Calculated properties

HfTiSi2O8 (space group #6), -3% (001) biaxial strain | PET-MAD-S 1.6 (machine-learned potential) | energy relative to the unstrained cell 22.40 meV/atom | mean in-plane stress, positive in tension -12.64 GPa
GaAlO3, two-dimensional crystal | LAK | mean electron effective mass 0.40 electron masses
WNb2Mo3Co7 (space group #160) | MACE-MPA-0 (machine-learned potential) | formation energy -0.05 eV per atom
Ti2W3 (space group Fmmm) | r2SCAN meta-GGA | longest distance from W to its first shell of neighbours 2.757 Å
tungsten monocarbide (space group #63), uniaxial strain ∥ [100]: -2.4% | DFT (PBEsol) | volume 10.9 Å³ per atom [expt.: unstrained WC (P-6m2): volume = 10.38 Å³/atom (300 K, diffraction)]
AgNiAsO4 (space group #63) | PBE+U | largest spin moment on one atom 1.820 μB
HfPtSSe3, two-dimensional crystal | DFT (PBE) | hole mass (harmonic mean over directions) 0.314 m_e
AuCuAl4 (space group #66), uniaxial strain ∥ [100]: +1.2% | DFT (PBEsol) | lattice constant a 5.095 Å | lattice constant b 8.701 Å | lattice constant c 8.597 Å | density 6.421 g/cm³ | mean distance to the nearest neighbour 2.593 Å | shortest distance from Cu to its first shell of neighbours 2.547 Å
Fe2IrPdNi4 (space group #47) | PET-OMat-S (machine-learned potential) | shear modulus (Hill average) 92.28 GPa | Young's modulus (Hill average) 236.3 GPa
Ba4HfZr3O12 (space group #229), -1% (001) biaxial strain | DFT-LDA (remark: doubtful) | hole mass (harmonic mean over directions) 1.138 m_e
CaPd2Ge2 (space group #139), +3% (001) biaxial strain | r2SCAN meta-GGA | density of states within about 0.2 eV of the Fermi level 0.501 states/eV per atom | energy relative to the unstrained cell 8.040 meV/atom | mean in-plane stress, positive in tension 2.459 GPa
HfSiC2 (space group #156) | GLLB-SC | mean electron effective mass 0.73 electron masses
MgHgTe10 (space group #12) | PBE+D3(BJ) | density of states within about 0.4 eV of the Fermi level 0.333 states/eV per atom
Ga2Se2Te, two-dimensional crystal, lattice fixed to that of Sb2Se2Te | DFT (PBEsol) (remark: doubtful) | work function 5.93 eV
MoReTe4 (space group #8) | DFT (PBE) | density of states within about 0.2 eV of the Fermi level 0.434 states/eV per atom
HfSiO4 (space group F-43m), +2% biaxial strain in the (111) plane, other dimensions held | DFT-LDA | calculated band gap 4.63 eV [expt.: unstrained HfSiO4 (amorphous): band gap = 6.0 eV]